| compound | space group | case | functional | average volume per atom [Å³/atom] | measured |
|---|---|---|---|---|---|
| siegenite (CoNi₂S₄) | - | -1.2% (001) biaxial strain | PBEsol | 14 | - |
| alpha-trilithium nitride | - | - | r2SCAN | 11 | volume 11.36 Å³/atom (diffraction) |
| orthorhombic La₂YTaO₇ | Cmmm, orthorhombic | P = 2.5 GPa | PET-OMat-S (machine-learned potential) | 15 | - |
| tetragonal Co₂HfSi₂ | I4/mmm, tetragonal | -1.5% (001) biaxial strain | MACE-MPA-0 (machine-learned potential) | 13 | - |
| monoclinic Mg₅Zn₂O₇ | C2/m, monoclinic | +1.5% axial strain in the [010] direction | rigid-ion Morse (force field) | 9 | - |
| SnGeSi | P3m1 | -3% uniaxial strain along [11-20] | SCAN | 25 | - |
| tetragonal AlTaO₄ (aluminium tantalate) | P-4m2, tetragonal | P = 8 GPa | PBE | 10 | AlTaO4 (C2/m) at ambient pressure: volume 11.73 Å³/atom (diffraction) |
| Ga3Al3As5Sb | P3m1 | - | GFN1-xTB (tight binding) | 24 | - |